Computed values

Within DFT-r2SCAN, Li4Ni3F12 [R-3] is found to have an E$_{f}$ of -2.50 eV per atom. Within DFT-HSE06, ITeV [F$\bar{4}$3m, #216] is found to have a calculated smallest valence-to-conduction band separation at the same k-point of 1.24 eV. Br$_{5}$FeRb$_{2}$ [I4mm, #107] was studied in r2SCAN+rVV10, where its volumetric mass density equals 3.74 g/cm3 and its E$_{coh}$ per atom equals 3.11 eV per atom. AsCaCu [P6$_{3}$/mmc, #194] was studied in DFT-r2SCAN, where its E$_{f}$ equals -0.95 eV per atom. Within DFT-r2SCAN, LiIrP2 [P63/mmc] is found to have a volumetric mass density of 7.85 g/cm3, an energy above the lowest-energy combination of other phases of 211 meV per atom and an E$_{coh}$ per atom of 4.51 eV per atom. LiO$_{3}$P [Aem2, #39] was studied in r2SCAN0, where its average volume per atom equals 11.7 Å³ per atom. As measured, LiO3P (P21/c) has a volume of 11.91 Å³/atom (diffraction). TmOBr [P4/mmm] was studied in DFT-r2SCAN, where its volumetric mass density equals 6.63 g/cm3 and its energy above the lowest-energy combination of other phases equals 526 meV per atom. Within DFT-PBE, Ag$_{5}$Te$_{3}$Tl [P2$_{1}$/m, #11] is found to have a volumetric mass density of 7.99 g/cm3, an energy above the lowest-energy combination of other phases of 42 meV per atom, an E$_{coh}$ per atom of 2.51 eV per atom and an electronic density of states at the Fermi level N(E$_{F}$) of 0.05 per eV per atom. Within DFT-r2SCAN, Sr3MgNb2O9 [P-3m1] is found to have a calculated E$_{gap}$ of 3.28 eV. Within r2SCAN+rVV10, As$_{2}$BaSi$_{2}$ [P4$_{2}$mc, #105] is found to have a bulk modulus B of 59 GPa. Within r2SCAN+U, NaSrFeIrO6 [R3] is found to have a volumetric mass density of 5.81 g/cm3 and an energy above the lowest-energy combination of other phases of 48 meV per atom. Within DFT-r2SCAN, MnNiSe$_{2}$ [C2, #5] is found to have a calculated E$_{gap}$ of 0.12 eV. BaNi2V2O8 [R-3] was studied in r2SCAN+rVV10, where its modulus of rigidity (G) equals 49 GPa and its Young modulus equals 123 GPa. Within DFT-r2SCAN, Hg$_{4}$Rh$_{3}$Tl$_{2}$ [I4/mcm, #140] is found to have a magnetic moment per atom of 0.00 Bohr magnetons per atom. CoFeO$_{5}$V [C2/m, #12] was studied in r2SCAN+U, where its E$_{f}$ equals -1.89 eV per atom. BiCl$_{2}$S$_{2}$Sb [Pmc2$_{1}$, #26] was studied in DFT-r2SCAN, where its magnetic moment per atom equals 0.00 Bohr magnetons per atom.